r²SCAN+rVV10 predicts that a (010)-oriented BiInSn<sub>2</sub> surface (Pmmn) has a surface energy γ of 0.57 J/m2. HSE06 gives GeTe<sub>4</sub>Tl<sub>2</sub>Zn (I-42m) a hole Fermi surface complexity factor (HSE06) of 2.9, a HSE06 hole effective mass along the lightest direction of 0.40 m_e, a largest principal hole effective mass (HSE06) of 3.13 m_e, a smallest HSE06 direct gap between the top two valence bands near the band edge of 0.38 eV, an assured hole complexity factor calculated with the HSE06 hybrid functional of 2.9 and an assured m*<sub>DOS</sub>,h (HSE06) of 1.15 m_e. r2SCAN gives BaO<sub>11</sub>Ti<sub>5</sub> (P2<sub>1</sub>/c) a bulk modulus of 140 GPa. HSE06, as a correction to r²SCAN+rVV10 gives the (110) surface of zinc-blende ZnSe (F-43m) an ionization energy I from DFT-HSE06 of 6.28 eV and an E<sub>vac</sub> − E<sub>C</sub> (HSE06) of 3.80 eV. Experiment gives it an ionisation energy of 6.82 eV ((110) face, photothreshold) and an electron affinity of 4.12 eV ((110) face, photoemission ionisation energy minus band gap). r²SCAN+rVV10 predicts that the (310) surface of Zr2N (P42/mnm) has a WF of 3.84 eV. the study of a defect (r²SCAN, against HSE06's band edges) gives interstitial Li in Ag2GeO3 (P212121) a formation energy of the defect with the Fermi level at mid-gap, under growth conditions that favour it of 1.02 eV and a midgap interstitial formation energy E<sub>form</sub> relative to the elemental phase of -2.45 eV. r²SCAN+U+rVV10 predicts that CrCuO<sub>4</sub> (Cmcm) has a shear elastic modulus of 42 GPa and a Young's modulus E of 108 GPa. HSEsol predicts that SrCd15Zn16Se32 (I-4m2) has a calculated density of 5.48 g cm⁻³ and an E<sub>hull</sub> (compound itself excluded from the hull) of 33 meV per atom. r2SCAN predicts that AsGe<sub>2</sub>Hg<sub>2</sub>P<sub>3</sub> (C2) has a formation enthalpy of 0.00 eV per atom. r2SCAN gives AlGePt (F-43m) a V/N of 17.3 Å^3/atom. r2SCAN predicts that a (201)-oriented Fe<sub>7</sub>Ni<sub>5</sub> surface (Cmmm) has a surface energy γ of 2.21 J/m2. r2SCAN gives LaRhSn (P-62m) a formation enthalpy of -0.94 eV per atom. HSE06 gives B<sub>3</sub>Ba<sub>5</sub>CNO<sub>9</sub> (C222<sub>1</sub>) a calculated energy gap of 5.07 eV. G0W0@r²SCAN, with the vacuum from r²SCAN gives a (010)-oriented N<sub>4</sub>SiSnZn<sub>2</sub> surface (Pmn2<sub>1</sub>) a G₀W₀ ionisation potential (IP) of 6.62 eV and an E<sub>vac</sub> − E<sub>CBM</sub> (G_0W_0) of 3.86 eV. r2SCAN predicts that Al<sub>12</sub>Pb (I4/mmm) has a net spin moment of 0.00 μB per atom. GW (G0W0@r²SCAN) gives orthorhombic antiperovskite Ca<sub>3</sub>GeO (Pnma) (start: r²SCAN) a calculated energy gap of 0.97 eV. In the lab, Ca3GeO (Imma) shows a band gap of 0.8 eV (powder, diffuse reflectance).